First-principles data

[vdW-DF-cx] 2H-WSe2 (P63/mmc), +1.6% uniaxial strain along [1-100], other dimensions held (remark: without LO-TO splitting): highest zone-center phonon = 295 cm⁻¹; vs experiment: unstrained WSe2 (P63/mmc): highest zone-centre phonon = 310 cm⁻¹ (resonant Raman scattering)
[PET-MAD-S 1.6 (machine-learned potential)] Ga3PAsSb (Imm2) (remark: without LO-TO splitting): highest zone-center phonon = 335 cm⁻¹
[PET-OMAD-S (machine-learned potential)] Sn5SSeTe3 (I4mm) (remark: without LO-TO splitting): highest zone-center phonon = 173 cm⁻¹
[MACE-MPA-0 (machine-learned potential)] ZnCuO2 (P-6m2) (remark: without LO-TO splitting): highest zone-center phonon = 418 cm⁻¹
[PBE] ordered Si0.5Sn0.5 (R-3m) (remark: without LO-TO splitting): highest zone-center phonon = 363 cm⁻¹
[PET-OMAD-S (machine-learned potential)] InPt2Sb (Pmn21) (remark: without LO-TO splitting): highest zone-center phonon = 195 cm⁻¹
[SevenNet-l3i5+D3(BJ) (machine-learned potential)] AlYN2 (P3m1) (remark: without LO-TO splitting): highest zone-center phonon = 738 cm⁻¹
[rigid-ion Morse (force field)] Ba2ZrTiO6 (Amm2), -2% biaxial strain in the (100) plane (remark: doubtful; without LO-TO splitting): highest zone-center phonon = 1002 cm⁻¹